SrLa3MgAlO8 (Amm2)
functional: r²SCAN
remark: without LO-TO splitting
highest-frequency Γ mode without LO–TO splitting: 738 cm-1

ordered Zr<sub>0.5</sub>Ti<sub>0.5</sub>O<sub>2</sub> (P2<sub>1</sub>2<sub>1</sub>2, orthorhombic)
functional: r²SCAN
remark: without LO-TO splitting
highest-frequency Γ mode without LO–TO splitting: 791 cm-1
observed: Zr0.5Ti0.5O2 (zirconium titanate, Zr/Ti disordered, Pbcn): highest zone-centre phonon 790 cm⁻¹ (powder, Raman spectroscopy)

Al<sub>4</sub>La<sub>2</sub>Ba<sub>6</sub>O<sub>15</sub> (Cc, monoclinic)
functional: r²SCAN
remark: without LO-TO splitting
highest-frequency Γ mode without LO–TO splitting: 813 cm-1